First-principles data

[LDA] SnO [#31], freestanding sheet, 2-layer: average electron effective mass = 0.38 m_0
[PBE+D3(BJ)] orthorhombic WTe2, freestanding sheet, 2-layer: cleavage energy = 0.58 J/m^2
[PBEsol] IrCoGeSi (100) surface [#4], slab thickness = 4.6 Å (remark: doubtful: it includes the strain energy of another functional's geometry): surface energy = 1.75 J/m^2
[r2SCAN+rVV10] BN [#187]: average volume per atom = 8.8 Å³/atom [measured: BN (F-43m): volume = 5.91 Å³/atom (diffraction)]
[MACE-MPA-0 (machine-learned potential)] tetragonal LaOCl [P4/nmm], (100) surface, 4.1 Å film: surface energy = 0.42 J/m^2
[PBE] CdMnTe2 (11-20) surface [#156], slab thickness = 4.5 Å (remark: not the ground state): IP = 4.96 eV
[mBJ] LiAlW2O8 [#3], neutral aluminum interstitial, cell size N_atoms = 24: net spin magnetization integrated over the cell = 1 Bohr magnetons, maximum local spin moment = 0.460 Bohr magnetons
[PBEsol] ScHf5 [#189]: cell parameter a = 5.490 Å, c-axis length = 4.978 Å, density = 11.98 g/cm^3, ⟨d_NN⟩ = 3.085 Å, minimum interatomic distance = 3.079 Å